At the PBEsol level, La2SbSe (space group R-3m, #166) shows an atomic volume of 30 Å³ per atom.

According to PET-OMat-S (machine-learned potential), CoNiCu3 (space group Cm) has an atomic volume of 11 Å³ per atom.

At the HSE06+D3 level, C18H10Cl2O2Se2 (space group P-1, #2) shows an atomic volume of 12 Å³ per atom.

According to PBEsol, Mn2Ga2Si (space group P-3m1) has an atomic volume of 14 Å³ per atom.

At the PET-OMat-S (machine-learned potential) level, CoYGeSi (space group Cmcm, #63) shows an atomic volume of 17 Å³ per atom.

According to PBEsol, GaAl3Mn3YO12 (space group R-3, #148) (parallel spins) has an atomic volume of 9 Å³ per atom.

According to PET-OMat-S (machine-learned potential), MgAg2SiSe4 (space group I-42m) has an atomic volume of 26 Å³ per atom.

According to PBEsol, La3LuSc2O9 (space group P3m1) (-1% biaxial strain in the (0001) plane) has an atomic volume of 14 Å³ per atom.

According to rigid-ion Morse (force field), anatase TiO2 (uniaxial strain ∥ [100]: -1%) has an atomic volume of 11 Å³ per atom. Measurements on unstrained TiO2 (I41/amd) find a volume of 11.35 Å³/atom (298 K, diffraction).

At the HSE06 level, CsCl-type AlRu shows an atomic volume of 13 Å³ per atom. When it is measured, the volume is 13.39 Å³/atom (diffraction).

According to HSE06+D3, C6H4F8N2O6 (space group P-1, #2) (-0.8% (100) biaxial strain) has an atomic volume of 11 Å³ per atom. When unstrained C6H4F8N2O6 (P-1) is measured, the volume is 11.69 Å³/atom (293 K, diffraction).

According to r²SCAN, Al2S3 (space group I41md) has an atomic volume of 24 Å³ per atom.

According to PBEsol, Ge2SnTiO6 (space group Fm-3m, #225) has an atomic volume of 12 Å³ per atom.

At the MACE-MPA-0 (machine-learned potential) level, Ga2PdSc2 (space group Amm2, #38) shows an atomic volume of 18 Å³ per atom.

At the MACE-MPA-0+D3(BJ) (machine-learned potential) level, HgI (space group I4/mmm) (at 1 GPa) shows an atomic volume of 34 Å³ per atom. Experimentally, HgI (I4/mmm) at ambient pressure has a volume of 35.39 Å³/atom (diffraction).

At the TM level, inverse Heusler GaFeTi2 (space group F-43m, #216) (uniaxial strain ∥ [111]: +1.2%) shows an atomic volume of 14 Å³ per atom.